Computed values

[SevenNet-0+D3(BJ) (machine-learned potential)] CsAu (Pm-3m), +0.8% biaxial strain in the (110) plane: mean atomic volume = 39.0 Å3/atom; vs measured: unstrained CsAu (Pm-3m): volume = 38.71 Å³/atom (diffraction)
[DFT (PBEsol)] TiSiC₂ (R3m, no. 160), +2% [11̄00] uniaxial strain: speed of sound (longitudinal, polycrystalline) = 8.755 km s⁻¹, polycrystalline shear wave velocity = 4.361 km s⁻¹, Debye temperature ΘD from the average sound velocity = 641.7 K